Zn4SSe3 (Cm) / HSE06 hybrid DFT / computed band gap Eg: 2.56 eV
SrAl2C2 (P-3m1) / TASK / computed band gap Eg: 1.07 eV
TeO3 (R-3c), +1% uniaxial strain along [0001] / M06-SX / computed band gap Eg: 3.32 eV [measured: unstrained TeO3 (VF3-type rhombohedral (phase I, beta-TeO3), R-3c): band gap 3.25 eV (powder)]
MgZnO2 (I41/amd), -1.5% biaxial strain in the (001) plane / DSH / computed band gap Eg: 4.86 eV [measured: MgZnO2 (alloy, P63mc): band gap 4.5 eV (film)]
MnCoPtNi (Pmmm), +1.5% biaxial strain in the (001) plane / MVS / computed band gap Eg: 0.00 eV
Cs6OPo2 (P-3m1) / rev-vdW-DF2 / computed band gap Eg: 1.25 eV
ScTiAl4 (F-43m), on the lattice of ScHfAl4 / DFT (PBEsol) / computed band gap Eg: 0.00 eV
LiIr2 (Fd-3m) / PBEsol+SOC / computed band gap Eg: 0.00 eV
LiNaAl2S4 (I-4), on the lattice of LiAgAl2S4 / r2SCAN meta-GGA / computed band gap Eg: 4.12 eV
CsZnP (P63/mmc) / r2SCANh / computed band gap Eg: 1.18 eV
ZrV3B4 (Pmm2) / HSE06 hybrid DFT / computed band gap Eg: 0.00 eV
TeS2 (P-3m1) / rev-vdW-DF2 (remark: doubtful: the gap is so narrow that the bands may be crossed or inverted) / computed band gap Eg: 0.11 eV
CdHgSn2S2 (Pm) / HSE06 hybrid DFT / computed band gap Eg: 0.00 eV
Rb4SeTe (R-3m) / WC / computed band gap Eg: 1.79 eV
MgCdSn2P2As2 (P1), +1.5% uniaxial strain along [100] / HSE06 hybrid DFT / computed band gap Eg: 1.17 eV
Bi2Sn2O7 (C2/m) / HSE06 hybrid DFT / computed band gap Eg: 2.81 eV [measured: Bi2Sn2O7 (phase not stated): optical gap 2.75 eV (Tauc plot, hydrothermal powder, UV-vis diffuse reflectance)]